Computed values

hybrid DFT (HSE06) run on tantalum ruthenium germanide (Ta5RuGe2) (P-4m2, No. 115) finished: mean atomic volume = 16.3 Å^3/atom
DFT (PBEsol) run on CoSn2 intermetallic (I4/mcm, No. 140), ε_biax = +1.6% in the (100) plane finished: mean atomic volume = 18.1 Å^3/atom; vs measured: unstrained CoSn2 (I4/mcm): volume 18.42 Å³/atom (diffraction)
DFT (r2SCAN) run on Sc2GeTe4 (I-4m2) finished: mean atomic volume = 29.2 Å^3/atom
rev-vdW-DF2 run on Sb2Ga2S3Te3 (R3m, No. 160) finished: mean atomic volume = 25.4 Å^3/atom
DFT (PBEsol) run on Au7Al intermetallic (P-1, No. 2) finished: mean atomic volume = 16.8 Å^3/atom
DFT (r2SCAN) run on TlSbP2S6 (P21, No. 4) finished: mean atomic volume = 25.4 Å^3/atom
DFT (PBEsol) run on Nb8Re (I4/mmm) finished: mean atomic volume = 17.1 Å^3/atom
PET-OMat-S (machine-learned potential) run on HfCo6Sn intermetallic (P4/mmm, No. 123) finished: mean atomic volume = 12.9 Å^3/atom
DFT (PBEsol) run on Rb2TeCl4Br2 (I4/mmm) finished: mean atomic volume = 31.2 Å^3/atom
DFT (PBEsol) run on GeSi2 (P3m1) finished: mean atomic volume = 20.9 Å^3/atom
rVV10 run on CClP (I4mm, No. 107), at a pressure of 1.5 GPa finished: mean atomic volume = 25.8 Å^3/atom
HSE06+D3 run on SbNS2Cl6 (Immm, No. 71) finished: mean atomic volume = 27.4 Å^3/atom; vs measured: volume 26.22 Å³/atom (diffraction)
DFT (LDA) run on AuS2I (C2221, No. 20) finished: mean atomic volume = 27.0 Å^3/atom
DFT (r2SCAN) run on CeZnIn intermetallic (P63/mmc, No. 194) (remark: doubtful: it relaxed to a cell whose proportions differ from the given one's by over 8%) finished: mean atomic volume = 24.0 Å^3/atom
DFT (r2SCAN) run on yttrium titanium nitride (Y5Ti3N8) (R-3m, No. 166) finished: mean atomic volume = 12.4 Å^3/atom
PET-MAD-S 1.6 (machine-learned potential) run on palladium silicide (PdSi2) (Fm-3m, No. 225) finished: mean atomic volume = 16.0 Å^3/atom
DFT (PBEsol) run on vanadium cobalt nickel silicide (V2CoNiSi2) (P-4m2, No. 115), ε_biax = -0.5% in the (001) plane finished: mean atomic volume = 13.0 Å^3/atom
r2SCAN+D3(BJ) run on Zr2TiS3Se3 (R3, No. 146), -1% uniaxial strain parallel to [11-20] finished: mean atomic volume = 22.8 Å^3/atom
DFT (r2SCAN) run on Ge7C (P-43m, No. 215) finished: mean atomic volume = 19.8 Å^3/atom
MS1 run on magnesium lanthanum oxide (MgLa2O4) (Cmce, No. 64) finished: mean atomic volume = 13.8 Å^3/atom
MACE-MPA-0+D3(BJ) (machine-learned potential) run on orthorhombic BaSi2 (Pnma), +3.6% biaxial strain in the (100) plane finished: mean atomic volume = 29.2 Å^3/atom; vs measured: unstrained BaSi2 (Pnma): volume 29.03 Å³/atom (diffraction)
PET-OMat-S+D3(BJ) (machine-learned potential) run on mercury magnesium sulfide (HgMg4S5) (I-4, No. 82) finished: mean atomic volume = 22.9 Å^3/atom
MACE-MPA-0 (machine-learned potential) run on In5N3As2 (R3m, No. 160) finished: mean atomic volume = 20.9 Å^3/atom
HSE06+D3 run on C6H10S2 (P21/c, No. 14) finished: mean atomic volume = 10.8 Å^3/atom
DFT (PBEsol) run on Cr8Sn intermetallic (I4/mmm, No. 139) finished: mean atomic volume = 12.3 Å^3/atom
DFT (PBEsol) run on Rh3AgCu2Al2 intermetallic (Pmmm, No. 47) finished: mean atomic volume = 13.2 Å^3/atom
rev-vdW-DF2 run on Sb2Te3 (Fmm2, No. 42) finished: mean atomic volume = 33.6 Å^3/atom; vs measured: Sb2Te3 (R-3m): volume 31.97 Å³/atom (302 K, diffraction)
MACE-MPA-0+D3(BJ) (machine-learned potential) run on C6H12N2S4 (P-1, No. 2), at a pressure of 2 GPa (remark: doubtful: it relaxed to a cell whose proportions differ from the given one's by over 8%) finished: mean atomic volume = 9.9 Å^3/atom
DFT (r2SCAN) run on ThCr2Si2-type BaRu2As2 finished: mean atomic volume = 21.5 Å^3/atom
rev-vdW-DF2 run on W4SeTe7 (Pm, No. 6), +2.4% uniaxial strain parallel to [100] finished: mean atomic volume = 25.3 Å^3/atom
DFT (PBEsol) run on MgCdZn4S2Se4 (P1, No. 1) finished: mean atomic volume = 22.7 Å^3/atom
rev-vdW-DF2 run on W2V2Se3Te5 (P3m1) finished: mean atomic volume = 23.4 Å^3/atom